DFT results

Within HSE06, wurtz-stannite Ag2CdSiS4 is found to have a HSE06 BTE lattice thermal conductivity κL in the best-conducting direction at 300 K of 1.18 W m-1 K-1.
Within the Boltzmann equation for a metal (r²SCAN, scaled by Ziman's formula, with PBEsol's spin-orbit correction), cubic TaW in No. 227 is found to have a ρph(77 K) from Ziman's resistivity formula of 1.15 μΩ·cm.
Within r²SCAN, NaLaTiO4 in P4/nmm is found to have an electronic contribution to the dielectric constant from r2SCAN of 4.22.
tetragonal CdIn2SnP4 in No. 121 was studied in r²SCAN+rVV10, where its V/N equals 25 Å^3/atom.
Within r²SCAN, trigonal Tl2Pt3SnS6 in No. 164 is found to have a K0 of 36 GPa.
tetragonal Er2InH2 in No. 139 was studied in r²SCAN (remark: without scattering by electrons; metallic, and in good metals electrons carry most of the heat; the lattice part leaves out scattering by electrons, so may be too high), where its a-axis lattice thermal conductivity at 300 K (r2SCAN, phonon BTE) equals 9.77 W m-1 K-1, its b-axis κl at T = 300 K obtained by solving the BTE with the r²SCAN functional equals 9.77 W m-1 K-1, its c-axis lattice thermal conductivity at 300 K from the Boltzmann transport equation with r2SCAN equals 10.06 W m-1 K-1, its isotope-pure κph at T = 300 K, averaged over directions (BTE, r2SCAN) equals 9.97 W m-1 K-1 and its maximum directional lattice thermal conductivity at 300 K from the Boltzmann transport equation with r2SCAN equals 10.06 W m-1 K-1.
cubic Y6Ga2N in No. 225 was studied in linear response in r²SCAN, where its EPC constant λ equals 0.491.
rhombohedral Sc2InS in No. 166 was studied in r²SCAN, where its shear modulus of elasticity equals 46 GPa and its E-modulus equals 117 GPa.
Within r²SCAN+rVV10, tetragonal CuCd2GaTe4 in No. 82 (temperature: 300) is found to have a maximum directional lattice thermal conductivity at 300 K from the Boltzmann transport equation with r2SCAN of 4.78 W m-1 K-1, an isotope-pure κph at T = 300 K, averaged over directions (BTE, r2SCAN) of 4.68 W m-1 K-1, a four-phonon scattering rate of heat-carrying phonons normalized to their total rate at 300 K (Boltzmann equation, r2SCAN functional) of 21.0 %, a Λ at κ_cum/κL = 0.5 (r2SCAN phonon BTE, 300 K) of 157.2 nm, an a-axis lattice thermal conductivity at 300 K (r2SCAN, phonon BTE) of 4.78 W m-1 K-1 and a b-axis κl at T = 300 K obtained by solving the BTE with the r²SCAN functional of 4.78 W m-1 K-1.
Within the RPA on formation and cohesion (on r²SCAN's orbitals), Y2Ag3 in I4/mmm is found to have a random-phase-approximation (RPA) formation energy of -0.32 eV atom⁻¹ and a cohesive energy in the random-phase approximation of 3.68 eV atom⁻¹.
Within r²SCAN+rVV10, orthorhombic SrZnBi2 in No. 63 is found to have a magnetization M of 0.0 μ_B/atom.
As measured, Rb4CdBr6 (R-3c) has a volume of 36.26 Å³/atom (diffraction). Within r²SCAN, rhombohedral Rb4CdBr6 in No. 167 is found to have a V/N of 37 Å^3/atom.